Simulation summary

Task: estimate the DFT (r2SCAN) result for CaNi4Sn2 (I4/mcm).
Answer: lattice constant a 7.642 Å and lattice constant c 7.789 Å

Q: What does DFT (r2SCAN) give for Cr3Pd7 (C2/m) (remark: not the ground state)?
A: The lattice constant a is 14.05 Å, the lattice constant b is 3.963 Å, the lattice constant c is 5.484 Å, the density is 10.11 g/cm³, the mean distance to the nearest neighbour is 2.668 Å and the β of the conventional cell is 104.2 °.

Q: What does DFT (r2SCAN) give for N substituting for O (site 3 of 4) in YScTi2O7 (C2) (7.14% N)?
A: The lattice constant a is 6.584 Å, the lattice constant b is 9.162 Å, the lattice constant c is 5.229 Å, the mean distance from the doped site to its 2 nearest neighbours is 1.902 Å and the change in volume per atom is 1.129 %.

Task: estimate the DFT (r2SCAN) result for Hf(Ti) (site 2 of 3) in Ti5MoCo4 (P4/mmm) (1 in 20).
Answer: lattice constant a 3.039 Å, lattice constant c 14.70 Å, mean distance from the doped site to its 14 nearest neighbours 2.793 Å and change in volume per atom 0.948 %

Task: estimate the DFT (r2SCAN) result for SrZnGa2 (Cmcm).
Answer: lattice constant a 4.718 Å, lattice constant b 10.68 Å, lattice constant c 6.737 Å, density 5.722 g/cm³, mean distance to the nearest neighbour 2.773 Å and shortest distance between two atoms 2.582 Å

Q: What does DFT (r2SCAN) give for Te(Se) (site 2 of 3) in a sheet of Mo2SSe3 (1 in 18)?
A: The lattice constant a is 3.293 Å, the lattice constant b is 5.701 Å, the height between the outermost atoms is 3.590 Å, the mean distance from the doped site to its 3 nearest neighbours is 2.708 Å and the change in area per atom is 0.552 %.

Task: estimate the hybrid DFT (HSE06) result for GaAlP2 (C2).
Answer: lattice constant a 5.472 Å, lattice constant b 16.41 Å, lattice constant c 5.472 Å and β of the conventional cell 90.00 °

Q: What does DFT (r2SCAN) give for V substituting for Ta in L12 TaCo3 (Pm-3m) (1 in 8)?
A: The lattice constant a is 3.586 Å, the mean distance from the doped site to its 12 nearest neighbours is 2.489 Å and the change in volume per atom is -1.186 %.

Task: estimate the DFT-PBEsol result for anticotunnite Li2O.
Answer: lattice constant a 5.066 Å, lattice constant b 3.093 Å and lattice constant c 5.835 Å

Q: What does r2SCAN+rVV10 give for Sb(Mo) (site 2 of 2) in TaMo2ReSe8 (Pmm2) (1 in 4)?
A: The lattice constant a is 3.402 Å, the lattice constant b is 12.74 Å, the lattice constant c is 5.927 Å, the mean distance from the doped site to its 6 nearest neighbours is 2.685 Å and the change in volume per atom is 3.777 %.

Q: What does DFT (r2SCAN) give for Cu substituting for Mn in Rb2MnSe2 (Ibam) (1 in 6) (remark: not the ground state)?
A: The lattice constant a is 7.300 Å, the lattice constant b is 13.81 Å, the lattice constant c is 6.549 Å, the mean distance from the doped site to its 4 nearest neighbours is 2.504 Å and the change in volume per atom is -1.623 %.

Q: What does DFT (r2SCAN) give for Mg(Hg) in zinc-blende HgSe (1 in 16)?
A: The lattice constant a is 6.169 Å, the mean distance from the doped site to its 4 nearest neighbours is 2.590 Å and the change in volume per atom is -0.715 %.

Q: What does DFT (r2SCAN) give for a vanadium substitutional on Mg in wolframite-type MgWO4 (1 in 4)?
A: The lattice constant a is 4.673 Å, the lattice constant b is 5.687 Å, the lattice constant c is 4.954 Å, the mean distance from the doped site to its 6 nearest neighbours is 2.070 Å and the change in volume per atom is 0.254 %.

Task: estimate the DFT (r2SCAN) result for Ta(Ti) in TiNbCo4Al2 (P-4m2) (1 in 4).
Answer: lattice constant a 3.551 Å, lattice constant c 8.035 Å, mean distance from the doped site to its 12 nearest neighbours 2.626 Å and change in volume per atom 0.613 %

Q: What does hybrid DFT (HSE06) give for α-BaZrP2O8 (C2/m)?
A: The lattice constant a is 8.658 Å, the lattice constant b is 5.320 Å and the lattice constant c is 7.919 Å.
As measured, it has a = 8.563, b = 5.308, c = 7.896 Å (298 K, powder X-ray diffraction, on the paper's own axes).

Task: estimate the DFT (r2SCAN) result for K4Cu2SbBi (Amm2).
Answer: lattice constant a 6.295 Å, lattice constant b 10.62 Å and lattice constant c 7.971 Å

Task: estimate the DFT (r2SCAN) result for Cd substituting for In (site 2 of 2) in InGaSb2 (R3m) (1 in 8).
Answer: lattice constant a 4.470 Å, lattice constant c 44.23 Å, mean distance from the doped site to its 4 nearest neighbours 2.764 Å and change in volume per atom -0.442 %

Task: estimate the DFT-PBEsol result for Fe(Co) in Li2CoCrO4 (P2/m) (1 in 8).
Answer: lattice constant a 4.919 Å, lattice constant b 2.828 Å, lattice constant c 5.015 Å, mean distance from the doped site to its 6 nearest neighbours 2.035 Å and change in volume per atom 0.663 %

Task: estimate the DFT (r2SCAN) result for As(Fe) in Heusler MnFe2Si (1 in 16) (remark: doubtful: the cells may be in different spin or electronic states, so their differences needn't come from the stated change).
Answer: lattice constant a 5.600 Å, mean distance from the doped site to its 8 nearest neighbours 2.510 Å and change in volume per atom 2.859 %

Q: What does DFT (r2SCAN) give for As(Se) in Zn7S4Se3 (R3) (1 in 6)?
A: The lattice constant a is 10.26 Å, the lattice constant c is 9.571 Å, the mean distance from the doped site to its 4 nearest neighbours is 2.394 Å and the change in volume per atom is -0.088 %.

Task: estimate the r2SCAN+D3(BJ) result for Zr2TaSe6 (C2/m).
Answer: lattice constant a 16.53 Å, lattice constant b 3.670 Å, lattice constant c 7.642 Å, density 6.243 g/cm³, mean distance to the nearest neighbour 2.632 Å and β of the conventional cell 106.1 °

Task: estimate the DFT (r2SCAN) result for Mn(In) in wurtzite InN (P63mc) (4.17% Mn).
Answer: lattice constant a 3.540 Å, lattice constant c 5.686 Å, mean distance from the doped site to its 4 nearest neighbours 1.983 Å and change in volume per atom -1.018 %

Task: estimate the DFT (r2SCAN) result for La5Ga2Sn (I4/mcm).
Answer: lattice constant a 8.562 Å and lattice constant c 13.59 Å

Task: estimate the hybrid DFT (HSE06) result for Cr(Ga) in delafossite AgGaO2 (R-3m) (25% Cr).
Answer: lattice constant a 3.004 Å, lattice constant c 18.54 Å, mean distance from the doped site to its 6 nearest neighbours 2.000 Å and change in volume per atom -0.005 %